Formula & Symmetry & Case & Method & Remark & Result & measured \\
\hline
Co3 Ge2 Si1 Ti3 & P$\bar{6}$, No. 174 & +2% biaxial strain in the (0001) plane & GGA-PBEsol & - & a-axis lattice constant 6.155 Å; lattice parameter c 3.646 Å; density 6.854 g/cm^3; mean nearest-neighbor separation 2.416 Å; distance from silicon to the closest atom in its first coordination shell 2.322 Å; distance from Si to its farthest first-shell neighbor 2.558 Å & - \\
Nb1 S4 W1 & P$\bar{6}$m2, No. 187 & - & PBE+D3(BJ) & - & a-axis lattice constant 3.223 Å; lattice parameter c 11.98 Å; density 6.237 g/cm^3; mean nearest-neighbor separation 2.435 Å; distance from tungsten to the closest atom in its first coordination shell 2.421 Å; distance from W to its farthest first-shell neighbor 2.421 Å & - \\
Al7 As5 P2 & R3m, No. 160 & +0.5% biaxial strain in the (0001) plane & GGA-PBE & - & a-axis lattice constant 4.028 Å; lattice parameter c 68.52 Å; density 3.236 g/cm^3; mean nearest-neighbor separation 2.443 Å; distance from phosphorus to the closest atom in its first coordination shell 2.388 Å; distance from P to its farthest first-shell neighbor 2.439 Å & - \\
Co2 Fe1 & P$\bar{6}$m2, No. 187 & at 8 GPa & GGA-PBEsol & doubtful & a-axis lattice constant 2.419 Å; lattice parameter c 11.59 Å; density 9.822 g/cm^3; mean nearest-neighbor separation 2.376 Å; distance from cobalt to the closest atom in its first coordination shell 2.363 Å; distance from Co to its farthest first-shell neighbor 2.419 Å & - \\
C4 Ge4 Si7 Sn1 & P3m1, No. 156 & at 10 GPa & GGA-PBEsol & doubtful: the cells may differ in a second way, such as a distortion that only some of them made, so their differences needn't come from the stated change & a-axis lattice constant 2.958 Å; lattice parameter c 29.27 Å; density 4.896 g/cm^3; mean nearest-neighbor separation 2.063 Å; distance from germanium to the closest atom in its first coordination shell 2.427 Å; distance from Ge to its farthest first-shell neighbor 2.947 Å & - \\
bismuth oxyselenide & I4/mmm, No. 139 & +1.6% biaxial strain in the (110) plane & GGA-PBEsol & - & a-axis lattice constant 3.891 Å; lattice parameter c 12.35 Å; density 9.401 g/cm^3; mean nearest-neighbor separation 2.514 Å; distance from selenium to the closest atom in its first coordination shell 3.266 Å; distance from Se to its farthest first-shell neighbor 3.891 Å & unstrained Bi2O2Se (body-centred tetragonal layered, I4/mmm): a = 3.89 Å (X-ray diffraction) \\
S1 Se1 Zr1 & P3m1, No. 156 & - & PBE+D3(BJ) & - & a-axis lattice constant 3.685 Å; lattice parameter c 5.886 Å; density 4.851 g/cm^3; mean nearest-neighbor separation 2.598 Å & - \\
Ca1 Cu1 O1 S1 & Pmmm, No. 47 & at 3 GPa & GGA-PBE & - & a-axis lattice constant 3.601 Å; lattice constant b 4.063 Å; lattice parameter c 4.403 Å; density 3.909 g/cm^3; mean nearest-neighbor separation 2.245 Å; distance from copper to the closest atom in its first coordination shell 2.032 Å & - \\
Co4 Fe2 Mn1 Ni5 & Pmmm, No. 47 & +3.6% uniaxial strain along [001] & GGA-PBEsol & - & a-axis lattice constant 3.454 Å; lattice constant b 3.455 Å; lattice parameter c 10.75 Å; density 9.008 g/cm^3; mean nearest-neighbor separation 2.443 Å; distance from iron to the closest atom in its first coordination shell 2.443 Å & - \\
Li3Ni3AgO8 & R-3m & +1% biaxial strain in the (0001) plane & GGA-PBEsol & - & a-axis lattice constant 5.899 Å; lattice parameter c 14.07 Å; density 5.085 g/cm^3; mean nearest-neighbor separation 1.958 Å; distance from nickel to the closest atom in its first coordination shell 1.888 Å; distance from Ni to its farthest first-shell neighbor 2.081 Å & - \\
Ge1 Hf1 Si1 Ti1 & Pm, No. 6 & - & GGA-PBEsol & - & a-axis lattice constant 4.578 Å; lattice constant b 3.767 Å; lattice parameter c 7.570 Å; density 8.356 g/cm^3; mean nearest-neighbor separation 2.617 Å; angle β between the conventional lattice vectors a and c 95.26 ° & - \\
Al2 B2 Eu1 O7 & R$\bar{3}$c, No. 167 & - & PBE+U & - & a-axis lattice constant 4.959 Å; lattice parameter c 48.65 Å & - \\